First-principles data

compound, space group, case, theory, remark, result, lab value
tetragonal silicon disulfide, No. 122, +1.6% biaxial strain in the (110) plane, DFT-r2SCAN, -, lattice parameter along the a axis 5.552 Å; length of lattice vector c 8.833 Å; density ρ 2.251 g/cc; average nearest-neighbour interatomic distance 2.139 Å; shortest S nearest-neighbour distance 2.139 Å; distance from S to its farthest first-shell neighbor 2.141 Å, "unstrained SiS2 (I-42d): a = 5.42, c = 8.718 Å (X-ray diffraction); unstrained SiS2 (Ibam): density = 2020 kg/m³ (298 K)"
calcium bromide, No. 225, -, DFT-r2SCAN, -, lattice parameter along the a axis 7.130 Å; density ρ 3.662 g/cc; average nearest-neighbour interatomic distance 3.088 Å; mean interatomic distance between bromine and its 4 nearest neighbouring atoms 3.088 Å, "CaBr2 (C35, Pnnm): density = 3.354 g/cm³"
scandium(III) selenide, No. 15, -, DFT-r2SCAN, -, lattice parameter along the a axis 6.745 Å; lattice constant b 11.49 Å; length of lattice vector c 6.635 Å; density ρ 4.487 g/cc; average nearest-neighbour interatomic distance 2.670 Å; lattice parameter β (conventional cell) 109.8 deg, "Sc2Se3 (Sc2S3 type, orthorhombic, Fddd): density = 4.55 g/cm³ (298 K)"
Ga3P2Sb, I-4m2, at 6 GPa, DFT-r2SCAN, -, lattice parameter along the a axis 3.922 Å; length of lattice vector c 16.63 Å; density ρ 5.099 g/cc; average nearest-neighbour interatomic distance 2.372 Å; shortest Sb nearest-neighbour distance 2.530 Å; distance from Sb to its farthest first-shell neighbor 2.530 Å, -
Ti2NbV2Fe, C2/m, -, DFT-r2SCAN, -, lattice parameter along the a axis 8.330 Å; lattice constant b 5.126 Å; length of lattice vector c 4.917 Å; density ρ 6.392 g/cc; average nearest-neighbour interatomic distance 2.580 Å; lattice parameter β (conventional cell) 121.0 deg, -
MgCu2SiS4, No. 121, +0.75% biaxial strain in the (001) plane, DFT-r2SCAN, -, lattice parameter along the a axis 5.432 Å; length of lattice vector c 10.13 Å; density ρ 3.420 g/cc; average nearest-neighbour interatomic distance 2.226 Å; shortest Cu nearest-neighbour distance 2.303 Å; distance from Cu to its farthest first-shell neighbor 2.303 Å, "unstrained MgCu2SiS4 (phase not stated): density = 3.392 g/cm³ (X-ray density, orthorhombic)"
MgCd3S4, P-43m, -, DFT-r2SCAN, -, lattice parameter along the a axis 5.822 Å; density ρ 4.121 g/cc; average nearest-neighbour interatomic distance 2.489 Å; mean interatomic distance between sulfur and its 4 nearest neighbouring atoms 2.522 Å, -
BaMg2O3, Immm, -, DFT-r2SCAN, -, lattice parameter along the a axis 3.592 Å; lattice constant b 4.175 Å; length of lattice vector c 10.58 Å; density ρ 4.896 g/cc; average nearest-neighbour interatomic distance 2.152 Å; shortest Mg nearest-neighbour distance 2.022 Å, -
CaCd2Zn2Te5, No. 160, -0.75% uniaxial strain along [0001], DFT-HSE06, -, lattice parameter along the a axis 4.563 Å; length of lattice vector c 56.93 Å; density ρ 5.017 g/cc; average nearest-neighbour interatomic distance 2.752 Å; shortest Ca nearest-neighbour distance 2.968 Å; distance from Ca to its farthest first-shell neighbor 3.098 Å, -
YRh2PtB, No. 123, -, DFT-PBEsol, -, lattice parameter along the a axis 4.189 Å; length of lattice vector c 4.173 Å; density ρ 11.36 g/cc; average nearest-neighbour interatomic distance 2.263 Å, -
LaTa2Ir2, Fmmm, -, DFT-r2SCAN, -, lattice parameter along the a axis 6.307 Å; lattice constant b 6.308 Å; length of lattice vector c 10.69 Å; density ρ 13.83 g/cc; average nearest-neighbour interatomic distance 2.754 Å; mean interatomic distance between tantalum and its 4 nearest neighbouring atoms 2.583 Å, -
VTiB2, No. 38, at 10 GPa, DFT-r2SCAN, -, lattice parameter along the a axis 2.965 Å; lattice constant b 3.092 Å; length of lattice vector c 8.179 Å; density ρ 5.335 g/cc; average nearest-neighbour interatomic distance 2.016 Å; avg. NN distance at the Ti site (7 neighbors) 2.300 Å, -
CaAs2, No. 11, -, DFT-r2SCAN, -, lattice parameter along the a axis 4.433 Å; lattice constant b 3.759 Å; length of lattice vector c 8.440 Å; density ρ 4.536 g/cc; average nearest-neighbour interatomic distance 2.693 Å; lattice parameter β (conventional cell) 98.64 deg, -
MoIn2SbO8, No. 65, -, DFT-r2SCAN, not the ground state, lattice parameter along the a axis 6.656 Å; lattice constant b 6.854 Å; length of lattice vector c 6.403 Å; density ρ 6.541 g/cc; average nearest-neighbour interatomic distance 1.987 Å, -
Cs2SCl4IBr, No. 107, -, DFT-HSE06, -, lattice parameter along the a axis 7.811 Å; length of lattice vector c 10.24 Å; density ρ 3.438 g/cc; average nearest-neighbour interatomic distance 2.704 Å, -
NaAgC2, No. 123, -, DFT-HSE06, -, lattice parameter along the a axis 3.786 Å; length of lattice vector c 5.328 Å; density ρ 3.367 g/cc; average nearest-neighbour interatomic distance 1.817 Å, -
In2Al5As6Sb, No. 160, -0.75% biaxial strain in the (0001) plane, DFT-r2SCAN, -, lattice parameter along the a axis 4.107 Å; length of lattice vector c 71.72 Å; density ρ 4.449 g/cc; average nearest-neighbour interatomic distance 2.499 Å; shortest Sb nearest-neighbour distance 2.639 Å; distance from Sb to its farthest first-shell neighbor 2.698 Å, -
Ba2ReH7, No. 8, -0.8% biaxial strain in the (001) plane, DFT-r2SCAN, -, lattice parameter along the a axis 8.032 Å; lattice constant b 8.627 Å; length of lattice vector c 5.750 Å; density ρ 5.437 g/cc; average nearest-neighbour interatomic distance 1.892 Å; shortest Re nearest-neighbour distance 1.680 Å, -
Lu2AsBi, No. 166, -1.2% biaxial strain in the (0001) plane, DFT-r2SCAN, -, lattice parameter along the a axis 4.119 Å; length of lattice vector c 21.00 Å; density ρ 10.24 g/cc; average nearest-neighbour interatomic distance 2.906 Å; shortest As nearest-neighbour distance 2.857 Å; distance from As to its farthest first-shell neighbor 2.857 Å, -
SrGa, No. 12, -, DFT-r2SCAN, -, lattice parameter along the a axis 7.548 Å; lattice constant b 4.333 Å; length of lattice vector c 8.718 Å; density ρ 3.817 g/cc; average nearest-neighbour interatomic distance 2.926 Å; mean interatomic distance between strontium and its 6 nearest neighbouring atoms 3.377 Å, -
Hf2S, P63/mmc, -0.75% biaxial strain in the (0001) plane, DFT-r2SCAN, -, lattice parameter along the a axis 3.357 Å; length of lattice vector c 11.80 Å; density ρ 11.22 g/cc; average nearest-neighbour interatomic distance 2.624 Å; shortest S nearest-neighbour distance 2.624 Å; distance from S to its farthest first-shell neighbor 2.624 Å, "unstrained Hf2S (P63/mmc): density = 11 g/cm³ (x-ray); unstrained Hf2S (hexagonal, P63/mmc): a = 3.374, c = 11.788 Å"
lithium peroxide, No. 189, at 3 GPa, DFT-r2SCAN, -, lattice parameter along the a axis 5.235 Å; length of lattice vector c 3.919 Å; density ρ 2.457 g/cc; average nearest-neighbour interatomic distance 1.756 Å; shortest O nearest-neighbour distance 1.507 Å; distance from O to its farthest first-shell neighbor 1.519 Å, "LiO (hexagonal, P63/mmc) at ambient pressure: density = 2.31 g/cm³ (298 K)"
TaRuCo, No. 194, at 6 GPa, DFT-r2SCAN, -, lattice parameter along the a axis 4.195 Å; length of lattice vector c 5.245 Å; density ρ 14.16 g/cc; average nearest-neighbour interatomic distance 2.489 Å; shortest Ru nearest-neighbour distance 2.622 Å; distance from Ru to its farthest first-shell neighbor 2.754 Å, -
high-pressure δ-vanadium pentoxide, -, +1.5% biaxial strain in the (010) plane, DFT-r2SCAN, -, lattice parameter along the a axis 12.03 Å; lattice constant b 4.594 Å; length of lattice vector c 5.423 Å; density ρ 4.152 g/cc; average nearest-neighbour interatomic distance 1.689 Å; shortest O nearest-neighbour distance 1.628 Å, "V2O5 (C2/c): a = 11.964, b = 4.699, c = 5.325 Å (powder, on the paper's own axes); unstrained V2O5 (rhombic, Pmmn): density = 3.357 g/cm³ (291 K)"